Computed values

| crystal | symmetry | case | measured | functional | volume [Å³ per atom] |
|---|---|---|---|---|---|
| MoPt2S4Se2 | P-6m2, no. 187 | - | - | rev-vdW-DF2 | 20.0 |
| HgGeBi2 | I-42d, no. 122 | +1.6% uniaxial strain along [110] | - | r2SCAN | 35.3 |
| ordered In0.5Ga0.5Al2NP2 | Cm, no. 8 | - | - | r2SCAN | 17.5 |
| MgRuIn | Amm2 | - | - | vdW-DF3-opt1 | 16.8 |
| ordered RbAu3Sn0.5Si0.5 | R3m, no. 160 | - | - | r2SCAN | 25.6 |
| Co2Ta | Fd-3m, no. 227 | -1.5% uniaxial strain along [111] | unstrained Co2Ta (Fd-3m): volume 12.59 Å³/atom (diffraction) | SevenNet-l3i5 (machine-learned potential) | 12.6 |
| HgCd5S5Te | P3m1, no. 156 | - | - | PBEsol | 26.4 |
| AuSi | P63/mmc, no. 194 | - | - | optB88-vdW | 18.6 |
| ordered In0.5Ga0.5P0.25Sb0.75 | P3m1, no. 156 | -1.6% biaxial strain in the (0001) plane | - | SevenNet-0 (machine-learned potential) | 30.2 |
| Sn6AgPd | R-3, no. 148 | - | - | HSE06 | 24.9 |
| FeZrMgGe2 | C2/m, no. 12 | - | - | r2SCAN | 16.6 |
| Ag2ZnSiS2Te2 | Cm | - | - | PET-MAD-S 1.6 (machine-learned potential) | 24.8 |